CaCo2ZrO6 (R32), at 4.5 GPa
functional: mBJ
remark: doubtful
calculated Eg^dir: 0.305 eV

orthorhombic W₂MoS₉ (Cmmm), 2 GPa
functional: MACE-MPA-0 (machine-learned potential)
volume per atom: 26 Å³ per atom

diantimony tritelluride, isolated sheet
functional: HSEsol
E_vac − E_VBM: 5.4 eV

tetragonal NbHfS₄ (P4̄m2)
functional: PBEsol
electronic DOS in a window of about ±0.2 eV centered on the Fermi energy: 0.747 states/eV per atom

rhombohedral InBP₂ (R3m), (0001) plane strained biaxially by -2.4%
functional: PBE
electronic DOS in a window of about ±0.2 eV centered on the Fermi energy: 0.150 states/eV per atom
E_strained − E_unstrained: 10.22 meV/atom
average in-plane normal stress (+ tensile, − compressive): -3.348 GPa
mean Fermi speed: 3.891 10⁵ m/s

orthorhombic PtCrSi (Pnma)
functional: PBE
volume per atom: 15 Å³ per atom

orthorhombic Sn₂SiGeO₈ (Pmmm)
functional: rigid-ion Morse (force field)
volume per atom: 10 Å³ per atom

tetragonal PbScSe₂I (I4̄m2)
functional: AM05
calculated Eg^dir: 1.125 eV

cubic CsO₄Cl (F4̄3m), (001) plane strained biaxially by +2.4%
functional: PBE
volume per atom: 23 Å³ per atom
measured: unstrained CsO4Cl (F-43m): volume 21.01 Å³/atom (diffraction)

rhombohedral ZnCd₂MgS₄ (R3m)
functional: r²SCAN
hole effective mass mh* harmonically averaged over directions: 0.469 m0

hexagonal MoNbS₄ (P6̄m2), uniaxially strained by -0.75% along [112̄0]
functional: PBE+D3(BJ)
electronic DOS in a window of about ±0.2 eV centered on the Fermi energy: 0.427 states/eV per atom
E_strained − E_unstrained: 0.652 meV/atom
uniaxial stress (tension positive): -1.398 GPa

triclinic VNbZnCdO₇ (P1), (001) plane strained biaxially by -3%
functional: r2SCAN+rVV10
calculated Eg^dir: 3.311 eV

hexagonal Co₃Ir (P6̄m2)
functional: PBEsol
volume per atom: 12 Å³ per atom

tetragonal PbTiBa₂O₆ (P4/mmm)
functional: SevenNet-l3i5 (machine-learned potential)
bulk modulus: 120 GPa

Tl2LiInCl6 (P-3m1)
functional: MACE-MPA-0 (machine-learned potential)
volume per atom: 29 Å³ per atom

orthorhombic Al₇CoTa₄ (Imm2)
functional: MACE-MPA-0 (machine-learned potential)
bulk modulus: 158 GPa

hexagonal Nb₃Ta₂C₅ (P6̄m2)
functional: r²SCAN
calculated band gap: 0.0 eV

tetragonal VGaS₂Se₂ (P4̄m2), (001) plane strained biaxially by -1.5%
functional: PBE+D3(BJ)
electronic DOS in a window of about ±0.2 eV centered on the Fermi energy: 0.479 states/eV per atom
spin polarization near the Fermi level: 63.06 %
largest single-site spin moment (m_max): 1.043 μ_B
E_strained − E_unstrained: 2.694 meV/atom
average in-plane normal stress (+ tensile, − compressive): -1.094 GPa

orthorhombic NiDy₂Ho (Pnma)
functional: PBE
volume per atom: 26 Å³ per atom

TiC (P63/mmc)
functional: PBE
volume per atom: 12 Å³ per atom
measured: TiC (Fm-3m): volume 10.13 Å³/atom (diffraction)

Pb2TeS (R-3m), +2% uniaxial strain along [11-20]
functional: HSE06
remark: doubtful: it includes the strain energy of another functional's geometry
E_strained − E_unstrained: -0.097 meV/atom

cubic HfRb₄Se₄ (P4̄3m)
functional: PBE
average electron effective mass: 0.38 m0

Ge2STe (Cm), +2.4% uniaxial strain along [100], other dimensions held
functional: PBE
average electron effective mass: 0.18 m0

trigonal Ga₄TeSe₃ (P3m1), (0001) plane strained biaxially by -3%
functional: PBE+D3(BJ)
volume per atom: 25 Å³ per atom